DFT results

bismuth oxytelluride (I4/mmm, No. 139) was studied in r2SCAN, where its electron-phonon coupling λ with 0.05 electrons per atom in r2SCAN equals 0.363, its logarithmic mean energy of the phonons that couple with 0.05 electrons per atom in r2SCAN equals 12.2 meV, its superconducting temperature by anisotropic theory with 0.05 electrons per atom in r2SCAN equals 0.3 K and its superconducting temperature with 0.05 electrons per atom in r2SCAN equals 0.3 K.

Within HSE06, Zn2PN3 (Cmc21, No. 36) is found to have a computed band gap of 4.06 eV. In experiments on it, the band gap is 3.7 eV (powder, diffuse reflectance).

Ca3SbBO3 (P63/mmc) was studied in r2SCAN, Reuss's bound at 300 K, where its Reuss bulk modulus at 300 K by r2SCAN equals 62.0 GPa.

Within r2SCAN, SrZn2O3 (Pmn21, No. 31) is found to have a volume of 13.8 Å³ per atom.

Within optB86b-vdW, BiS2 (C2/m) is found to have a density of 6.34 g/cm³ and an energy above competing phases of 5 meV/atom.

high-temperature clinoenstatite (magnesium metasilicate) (C2/c, No. 15) was studied in AMSET (on r2SCAN's bands), where its mobility of electrons in the photodiode equals 106.1 cm²/(V s) and its mobility of holes in the photodiode equals 3.8 cm²/(V s).

Within r2SCAN, Sc3FeC4 (Immm, No. 71) is found to have a largest atomic moment of 2.26 μB, a magnetisation of 0.06 T, a size of the spin polarisation at Fermi level of 4 % and a lead of parallel spins over the best other order of -42 meV per magnetic atom.

Within HSE06, aluminum tetraoxycarbide (Cmc21, No. 36) is found to have a computed least direct gap of 5.34 eV.

Within perturbation theory (r2SCAN), CaAg2SnS4 (P-42m, No. 111) is found to have an electronic permittivity, as AMSET was given it of 5.7.

Within r2SCAN, NiTeO4 (P2/c) (temperature: 300) is found to have a share of the heat-carrying phonons' scattering that is by four-phonon collisions at 300 K by the Boltzmann equation in r2SCAN of 2.9 % and a free path beyond which half of the heat is carried at 300 K by the Boltzmann equation in r2SCAN of 60.4 nm.

MgCrF6 (R-3, No. 148) was studied in r2SCAN+U, where its density equals 3.29 g/cm³ and its energy above competing phases equals -41 meV/atom.

Within r2SCAN, Rh2Cu (P-3m1, No. 164) is found to have an energy of formation of 0.05 eV per atom.

Within r2SCAN, Sr3Ag4Sn4 (Immm) is found to have a shear modulus of 27 GPa and a Young's modulus of 69 GPa.

Within Boltzmann equation in r2SCAN, Sr2CuCoN2 (Pmmm) (remark: without scattering by electrons or spins) is found to have a ratio of the best direction's lattice thermal conductivity to the worst's at 300 K by the Boltzmann equation in r2SCAN of 5.53, a lattice thermal conductivity in its worst direction at 300 K by the Boltzmann equation in r2SCAN of 5.90 W/(m K) and a mean lattice thermal conductivity at 300 K by the Boltzmann equation in r2SCAN of 20.28 W/(m K).

La4AuTe3 (Cmmm, No. 65) was studied in HSE06 (remark: without scattering by electrons or spins, k-mesh untested; metallic, and in good metals electrons carry most of the heat; the lattice part leaves out scattering by electrons, so may be too high), where its lattice thermal conductivity along a at 300 K by the Boltzmann equation in HSE06 equals 9.18 W/(m K), its lattice thermal conductivity along b at 300 K by the Boltzmann equation in HSE06 equals 9.13 W/(m K), its lattice thermal conductivity along c at 300 K by the Boltzmann equation in HSE06 equals 9.50 W/(m K), its mean lattice thermal conductivity with one isotope of each element at 300 K by the Boltzmann equation in HSE06 equals 9.41 W/(m K) and its lattice thermal conductivity in its best direction at 300 K by the Boltzmann equation in HSE06 equals 9.50 W/(m K).

Hf4CN3 (R-3m, No. 166) was studied in r2SCAN, where its net moment equals 0.00 μB per atom.

ScHfN2 (I41/amd, No. 141) (spin-orbit: if heavy) was studied in the Boltzmann equation for a metal (r2SCAN, scaled by Ziman's formula, with PBEsol's spin-orbit correction), where its phonon-limited resistivity at 77 K by Ziman's formula equals 0.79 μΩ cm.

Within r2SCAN, beryllium oxide (F-43m, No. 216) is found to have an electronic permittivity of 2.96, a lowest optical vibration at Γ of 722 cm⁻¹ and a highest vibration at Γ, with the longitudinal shift of 1103 cm⁻¹. When BeO (wurtzite, P63mc) is measured, the electronic permittivity is 2.95.

Within r2SCAN, Y2Ga3Ge (Pmm2, No. 25) is found to have a bulk modulus of 85 GPa.

Within r2SCAN, K2ThMo3O12 (C2/c, No. 15) is found to have an energy of formation of -2.57 eV per atom.

CuIn2Se3I (Cm, No. 8) was studied in r2SCAN, where its volume equals 29.0 Å³ per atom.

The (31-3) surface of ScAl3N4 (Cm) was studied in r2SCAN, where its surface energy equals 1.93 J/m².

Within r2SCAN, the Y4ZnSe3 (100) surface (I4/mmm, No. 139) is found to have a work function of 3.14 eV.

Within HSE06, SrZr4O9 (P4/n, No. 85) is found to have a computed band gap of 5.18 eV.

Within r2SCAN, Al2Hf5N3 (R-3m) is found to have a bulk modulus of 181 GPa.

Li2HfAs2 (P-3m1) was studied in r2SCAN+rVV10, where its plasma frequency along a equals 1.11 eV, its plasma frequency along b equals 1.11 eV, its plasma frequency along c equals 0.47 eV and its highest plasma frequency of any direction equals 1.11 eV.

Within Eliashberg theory (on r2SCAN's linear response, with PBEsol's spin-orbit correction), NiAs-type ScTe (P63/mmc) is found to have a Sommerfeld coefficient γ in r2SCAN, with any correction for spin-orbit coupling of 4.24 mJ/(mol K²), a superconducting temperature by anisotropic Eliashberg theory in r2SCAN, with any correction for spin-orbit coupling of 0.0 K, an electron-phonon coupling λ in r2SCAN, with any correction for spin-orbit coupling of 0.34, a superconducting temperature by isotropic Eliashberg theory in r2SCAN, with any correction for spin-orbit coupling of 0.0 K, a product of λ and the phonons' mean square energy of 105 meV² and a logarithmic mean energy of the phonons that couple in r2SCAN, with any correction for spin-orbit coupling of 14.7 meV.

The (101) surface of BaPbHf2O6 (Imm2) was studied in r2SCAN, where its surface energy equals 1.11 J/m².

ordered Zr0.5Ti0.5O2 (P21212, No. 18) was studied in r2SCAN, where its net moment equals 0.00 μB per atom.

Within r2SCAN+rVV10, CsAuTe (Pmma, No. 51) is found to have a computed least direct gap of 1.39 eV.

Within r2SCAN, the (01-12) surface of Ga3O3N (R-3m) (remark: may be polar) is found to have a surface energy of 1.79 J/m².

Within r2SCAN, the ScNb3O9 (11-1) surface (P21/m, No. 11) is found to have a surface energy of 0.93 J/m².